barium tin oxide Ba6Sn2O (#14)
functional: DFT-HSE06
calculated band gap: 0.00 eV

Cu8Sn3AsS12 (#1)
functional: B3LYP
calculated band gap: 0.00 eV

BaCa3Zr4O12 (P4/mmm)
functional: DFT-r2SCAN
calculated band gap: 3.76 eV

wurtzite-stannite Cu2CdGeS4 (#31)
functional: r²SCAN+rVV10
calculated band gap: 0.81 eV
experiment: band gap 2.05 eV (orthorhombic wurtzite-like, quoted from earlier experiment)

barium copper hafnium sulfide Ba2Cu2HfS5 (#12)
functional: DFT-HSE06
calculated band gap: 1.01 eV

potassium bismuth niobium oxide KBi5Nb4O18 (#8)
functional: DFT-HSE06
calculated band gap: 3.92 eV

sodium palladium selenide Na2PdSe2 (#36)
functional: r²SCANh
calculated band gap: 1.51 eV

Cu2HgSiSeS3 (#8)
functional: DFT-HSE06
calculated band gap: 1.42 eV

PdCd8Sn7Sb8As8 (#1)
functional: DFT-HSE06
calculated band gap: 0.00 eV

lead hafnium titanium oxide Pb5HfTi4O15 (#8)
functional: DFT-HSE06
calculated band gap: 3.17 eV

calcium gallium nitride Ca3GaN3 (#176)
functional: DD-r²SCANH with spin-orbit coupling
calculated band gap: 2.27 eV

Cu3In2GaSe6 (C2)
functional: DFT-HSE06
calculated band gap: 0.95 eV

cesium silver selenide CsAg3Se2 (#12)
functional: DFT-HSE06
calculated band gap: 0.99 eV

YMoN3 (C2/c)
functional: DD-r²SCANH with spin-orbit coupling
calculated band gap: 3.17 eV

rubidium mercury oxide Rb2HgO2 (#139)
functional: an optimally tuned hybrid with spin-orbit coupling
calculated band gap: 4.50 eV

Sr7MgAl16Si16O64 (#1)
functional: DFT-HSE06
calculated band gap: 6.37 eV